DFT results

GFN1-xTB (tight binding) run on MnP-type NiSi in Pnma, #62, biaxially strained by +1.6% in the (001) plane (remark: doubtful: it relaxed to a cell whose proportions differ from the given one's by over 8%) finished: volume = 14 Å³ per atom; vs measured: unstrained NiSi (Pnma): volume = 12.09 Å³/atom (diffraction)
DFT-PBEsol run on tetragonal Pd3Ca2Ba2HgO8 in P4/mmm, #123 finished: volume = 16 Å³ per atom
DFT-PBEsol run on triclinic AsNbO4 in P-1, #2 finished: volume = 13 Å³ per atom
PET-MAD-S 1.6 (machine-learned potential) run on RbGaCuAs2 in P-4m2, at 8 GPa finished: volume = 23 Å³ per atom
PET-MAD-S 1.6 (machine-learned potential) run on 21R-SiC, biaxially strained by +2% in the (0001) plane finished: volume = 11 Å³ per atom; vs measured: unstrained SiC (P3m1): volume = 10.33 Å³/atom (diffraction)
MACE-MPA-0 (machine-learned potential) run on tetragonal Ta2O5 in I4/mmm, #139, under 2.5 GPa pressure finished: volume = 19 Å³ per atom; vs measured: Ta2O5 (Pmmm) at ambient pressure: volume = 12.73 Å³/atom (diffraction)
DFT-PBE run on orthorhombic NbTa2CN2 in Amm2, #38 finished: volume = 12 Å³ per atom
SevenNet-l3i5 (machine-learned potential) run on cubic TiVSi in F-43m, #216 finished: volume = 18 Å³ per atom
rev-vdW-DF2 run on ferrite (Fe) finished: volume = 11 Å³ per atom; vs measured: volume = 11.77 Å³/atom (300 K, diffraction)
DFT-PBEsol run on tetragonal SnZrS4 in P-4m2, #115, under 1 GPa pressure finished: volume = 21 Å³ per atom
SevenNet-0 (machine-learned potential) run on trigonal VTiBa2S6 in P-3m1, #164, biaxially strained by +1% in the (0001) plane finished: volume = 24 Å³ per atom
DFT-r2SCAN run on η-Sn4Au in Ccce, #68, biaxially strained by +1% in the (001) plane finished: volume = 26 Å³ per atom; vs measured: unstrained Sn4Au (Aea2): volume = 24.84 Å³/atom (diffraction)
rev-vdW-DF2 run on orthorhombic AlPS4 in I222, #23, biaxially strained by +1.6% in the (001) plane finished: volume = 24 Å³ per atom; vs measured: unstrained AlPS4 (P222): volume = 23.99 Å³/atom (diffraction)
PET-OMat-S+D3(BJ) (machine-learned potential) run on Cu2PbSnSe4 in I-4 finished: volume = 26 Å³ per atom
DFT-PBE run on B20 CoSi in P2_13, #198, under 8 GPa pressure finished: volume = 11 Å³ per atom
DFT-r2SCAN run on rhombohedral Li2HN in R3m, #160 finished: volume = 8 Å³ per atom
r²SCAN+D3(BJ) run on alpha-Ga finished: volume = 19 Å³ per atom; vs measured: volume = 19.59 Å³/atom (diffraction)
EAM (force field) run on orthorhombic Ni2Pd in Immm, #71 finished: volume = 12 Å³ per atom
DFT (LDA) run on rhombohedral ZnMgSe2 in R3m, #160 finished: volume = 24 Å³ per atom
DFT (LDA) run on Li6MnCl8 in Fm-3m finished: volume = 17 Å³ per atom
DFT-PBEsol run on tetragonal Al7NiPt2Ru4 in P4mm, #99 finished: volume = 13 Å³ per atom
Stillinger-Weber (force field) run on wurtzite CdSe in P63mc finished: volume = 28 Å³ per atom; vs measured: volume = 28.05 Å³/atom (diffraction)
rigid-ion Morse (force field) run on wurtzite MgO in P6_3mc, #186, +1.6% [11-20] uniaxial strain finished: volume = 12 Å³ per atom; vs measured: unstrained MgO (Fm-3m): volume = 9.34 Å³/atom (diffraction)
DFT-PBE run on orthorhombic HfSi in Cmmm, #65 finished: volume = 18 Å³ per atom; vs measured: HfSi (Pnma): volume = 16.97 Å³/atom (diffraction)